## SnBi4Te7 in P-3m1
rev-vdW-DF2 results
cell volume per atom: 34 Å³/atom

## Na2Co3Ni9Ge4As3 in P-6
DFT-PBEsol results
cell volume per atom: 13 Å³/atom

## VMnKO4 in R-3
r²SCAN+U results
cell volume per atom: 16 Å³/atom
measured: VMnKO4 (P21/c): volume = 14.10 Å³/atom (293 K, diffraction)

## Pd5FeH in P3
DFT-r2SCAN results
cell volume per atom: 13 Å³/atom

## HfNiBe in P-62m
DFT-r2SCAN results
cell volume per atom: 13 Å³/atom

## BaBO2Cl in P21
r²SCAN+rVV10 results
cell volume per atom: 19 Å³/atom

## PtLa2Ge6 in Cmmm
DFT-r2SCAN results
cell volume per atom: 23 Å³/atom

## Co2ScSi2 in P4/nmm
DFT-r2SCAN results
cell volume per atom: 13 Å³/atom

## MnLiTe2 in P3_121
DFT-r2SCAN results
cell volume per atom: 24 Å³/atom

## Ga2Os4VTa in P4/mmm
DFT-PBE results
cell volume per atom: 15 Å³/atom

## Ti3Ru3SiP2 in P-62m
DFT-PBE results
cell volume per atom: 14 Å³/atom

## Mn2K2RbF7 in I4/mmm
r²SCAN+U results
cell volume per atom: 16 Å³/atom

## Bi in I41/acd
r²SCAN+rVV10 results
cell volume per atom: 32 Å³/atom
measured: Bi (R-3m): volume = 35.39 Å³/atom (diffraction)

## Ti6O11 in Pm
r²SCAN+U results
cell volume per atom: 12 Å³/atom
measured: Ti6O11 (P-1): volume = 10.53 Å³/atom (diffraction)

## CoCrP in Pnma
DFT-r2SCAN results
cell volume per atom: 11 Å³/atom

## PdAgCsCl6 in F-43m
HSEsol results
cell volume per atom: 27 Å³/atom